GGA-PBEsol run on In2Mg2CaN4 in No. 8 (remark: doubtful) finished: static εr = 27.9
r2SCAN+D3(BJ) run on tetragonal BiOBr in P4/nmm finished: average volume per atom = 21.0 A^3/atom; vs measured: volume = 20.64 Å³/atom (diffraction)
TPSS run on YScZnIn in F-43m, on the lattice of YScAgIn finished: mean density of states in a window of roughly ±0.2 eV centred on EF = 0.785 states/eV per atom, Fermi velocity averaged over the Fermi surface = 2.874 10⁵ m/s
PET-OMat-S (machine-learned potential) run on InLa3Mg2 in No. 65 finished: ΔEf = -0.26 eV per atom
MACE-MPA-0 (machine-learned potential) run on KB3S5 in P1 finished: frequency of the lowest Γ-point optical mode (negative values denote imaginary frequencies) = 66.72 cm-1
r²SCAN run on Fr2Se3 in No. 36 (remark: doubtful) finished: mean high-frequency relative permittivity = 4.353, static refractive index n(0) averaged over directions = 2.086
PET-OMat-S (machine-learned potential) run on AuNb3 in No. 223, (111) plane strained biaxially by -1.5% finished: frequency of the lowest Γ-point optical mode (negative values denote imaginary frequencies) = 68.29 cm-1
HSE06+D3 run on As2Se3 in P-3m1, +1.6% biaxial strain in the (0001) plane finished: lattice constant a = 3.795 Å, length of lattice vector c = 9.495 Å, density = 5.422 g/cm³, mean nearest-neighbour distance = 2.648 Å, minimum distance from Se to its nearest neighbors = 2.612 Å, maximum first-shell bond length around selenium = 2.789 Å; vs measured: unstrained As2Se3 (amorphous): density = 4.6 g/cm³
rVV10 run on PtHfSSe3 in No. 156, (0001) biaxial strain, ε∥ = +4.5%, ε⊥ = 0 finished: frequency of the lowest Γ-point optical mode (negative values denote imaginary frequencies) = 17.91 cm-1
PBEsol+DMFT run on HfNb3O6 in R-3 finished: long-time d-shell moment in the paramagnet (maximum over sites) = 0.054 Bohr magnetons, largest instantaneous d-shell magnetic moment = 1.514 Bohr magnetons
MACE-MPA-0+D3(BJ) (machine-learned potential) run on Mg3NiO4 in Pm-3m finished: average volume per atom = 9.3 A^3/atom
optB88-vdW run on Sr2SeI2 in No. 164 finished: calculated bandgap = 3.17 eV
r²SCAN run on TaZrLa2Ge2 in No. 71, cell parameters taken from La2HfZrGe2 (remark: without LO-TO splitting) finished: ω_max(Γ) = 189 cm-1
r²SCAN run on Sc3Zr in P-6m2 finished: (ρλ)_ab = 13.77 10⁻¹⁶ Ω m², ρλ product along [001] = 6.739 10⁻¹⁶ Ω m²
r²SCAN run on ilmenite-type ZnSiO3 (remark: without LO-TO splitting) finished: ω_max(Γ) = 794 cm-1
MACE-MPA-0 (machine-learned potential) run on NbHf2ScO8 in No. 82 finished: average volume per atom = 11.2 A^3/atom
HSE run on SrNi2Si2 in I4/mmm, -3.6% biaxial strain in the (001) plane finished: calculated bandgap = 0.00 eV
rev-vdW-DF2 run on Ru2SrO6 in No. 162 (remark: without LO-TO splitting) finished: ω_max(Γ) = 645 cm-1; vs measured: highest zone-centre phonon = 632.5 cm⁻¹ (layered hexagonal, Ru honeycomb, powder, 300 K, polarized Raman)
PET-MAD-S 1.6 (machine-learned potential) run on Zn3Be2S4Se in No. 119 finished: Hill-averaged shear modulus GH = 43.81 GPa, Hill Young's modulus EH = 111.1 GPa, elastic tensor component C11 = 145.8 GPa, elastic tensor component C12 = 29.67 GPa, elastic tensor component C13 = 61.32 GPa, elastic tensor component C33 = 120.4 GPa
rVV10 run on ZrSn2S3Se3 in P3m1 finished: Hill-averaged shear modulus GH = 20.44 GPa, Hill Young's modulus EH = 51.60 GPa, elastic tensor component C11 = 106.8 GPa, elastic tensor component C12 = 29.75 GPa, elastic tensor component C13 = 16.02 GPa
PET-MAD-S 1.6 (machine-learned potential) run on MoTa5N6 in No. 44 finished: average volume per atom = 11.3 A^3/atom
r²SCAN run on AlGaInP3 in No. 8 finished: ΔEf = -0.54 eV per atom
MGGAC run on ZnCdMg2Se4 in No. 111 finished: CBM effective mass = 0.21 m0
rVV10 run on ZrHf3C4 in No. 187 finished: ΔEf = -0.75 eV per atom